## rhombohedral KCd₄P₃ (R3̄m)
r²SCAN+rVV10 results
volume: 24.1 Å³/atom
experiment: volume = 24.20 Å³/atom (200 K, diffraction)

## cubic ThOs₄Sb₁₂ (Im3̄)
DFT (r2SCAN) results
volume: 24.0 Å³/atom

## rhombohedral SrHfS₃ (R3̄)
DFT (r2SCAN) results
volume: 25.4 Å³/atom

## tetragonal ordered In₀.₈Ga₀.₂Pb (P4/m)
DFT (r2SCAN) results
volume: 28.2 Å³/atom

## orthorhombic BaSn₄ (Cmcm)
DFT (r2SCAN) results
volume: 30.7 Å³/atom

## tetragonal K₃Te₄O₁₂ (P4/mmm)
DFT (r2SCAN) results
volume: 13.5 Å³/atom

## orthorhombic BaCdSiS₄ (Ama2)
r²SCAN+rVV10 results
volume: 25.8 Å³/atom

## trigonal KYMg₂Se₄ (P3̄m1)
DFT (r2SCAN) results
volume: 27.8 Å³/atom